formula, space group, system, method, remark, result, expt.
BaPdBi2O6, R3, -, PBEsol, without LO-TO splitting, maximum zone-center phonon frequency (no LO-TO splitting) 598 1/cm, -
In4NP2As, R3m, pressure: 8 GPa, r2SCAN, -, DOS near EF (about ±0.2 eV) 0.063 states/eV per atom, -
Cu2In2SO3, Cm, -, PBEsol, "doubtful: the cells may differ in a second way, such as a distortion that only some of them made, so their differences needn't come from the stated change", average volume per atom 14 Å3/atom, -
SnF3, C2/m, -, LDA, -, average volume per atom 12 Å3/atom, -
La2NiCuGe2, P-6m2, -, r2SCAN, -, average volume per atom 22 Å3/atom, -
Mg3N2, R-3c, -0.5% uniaxial strain parallel to [0001], r2SCAN, -, a 5.383 Å; length of lattice vector c 14.18 Å; density 2.826 g/cm^3; mean nearest-neighbour distance 2.085 Å; minimum distance from Mg to its nearest neighbors 2.085 Å; longest Mg–neighbour distance in the first coordination sphere 2.194 Å, unstrained Mg3N2 (Ia-3): density = 2.712 g/cm³ (298 K)
Ta2V3Ni, R-3m, -, PET-OMat-S (machine-learned potential), -, elastic stiffness coefficient c44 74.85 GPa; Poisson's ratio from the Hill-averaged bulk and shear moduli 0.333; aggregate compressional wave velocity VP 5.071 km/s; polycrystalline transverse sound velocity 2.537 km/s; Debye temperature from elastic constants 346.7 K, -
Ta4AuIn3, P4/mmm, -, HSE06, -, average volume per atom 19 Å3/atom, -
BeZnCdTe3, Cc, -, LDA, -, average volume per atom 27 Å3/atom, -
PdPbS4, C2/m, -, r²SCAN+D3(BJ), without LO-TO splitting, maximum zone-center phonon frequency (no LO-TO splitting) 324 1/cm, -
ordered KSrAs0.5P0.5, P-4m2, using the K2Ba2AsP cell parameters, PBEsol, -, lowest zone-centre optic mode frequency (negative when imaginary) 54.13 1/cm, -
CsTlI2, R3m, -, TASK, doubtful, directionally averaged hole effective mass (harmonic mean) 2.182 m_e, -
Zr4PdAg, I422, -, LDA, -, DOS near EF (about ±0.2 eV) 1.155 states/eV per atom, -
Y2ZrO3, I4/mmm, -, BEEF-vdW, -, formation energy -2.7 eV atom⁻¹, -
CdAl2, Fm-3m, -, vdW-DF, -, average volume per atom 23 Å3/atom, -
TaFeNiGa, I-4m2, -, HISS, -, DOS near EF (about ±0.4 eV) 0.182 states/eV per atom; spin polarisation in the vicinity of the Fermi level 43.38 %; maximum atom-resolved spin moment 1.838 μB, -
MnFe2Ni, I4/mmm, -, OFR2, doubtful, magnetic moment 0.5 μB per atom, -
Ba3SiO, Imma, -, MACE-MPA-0 (machine-learned potential), -, average volume per atom 31 Å3/atom, -
Nb2ZnC, P63/mmc, +2% biaxial strain in the (10-10) plane, PBEsol, -, average volume per atom 15 Å3/atom, -
CaCu4P2, R-3m, -, PET-OMAD-S (machine-learned potential), -, average volume per atom 14 Å3/atom, -
RaMg2S2O, Immm, -, PET-MAD-S 1.6 (machine-learned potential), -, bulk elastic modulus 72 GPa, -
zircon-type LuVO4, I41/amd, +2.4% uniaxial strain along [001], PBEsol, -, average volume per atom 13 Å3/atom, "unstrained LuVO4 (I41/amd): volume = 12.80 Å³/atom (298 K, diffraction)"
V3Ir5, Amm2, -, r2SCAN, -, a 4.331 Å; lattice parameter b 5.433 Å; length of lattice vector c 9.328 Å; density 16.86 g/cm^3; mean nearest-neighbour distance 2.640 Å, -
ordered Cd0.4Zn0.6S0.6Se0.4, Imm2, under biaxial strain of +3% in the (010) plane, r²SCAN+D3(BJ)-ATM, -, "calculated direct gap Eg,dir 1.429 eV", -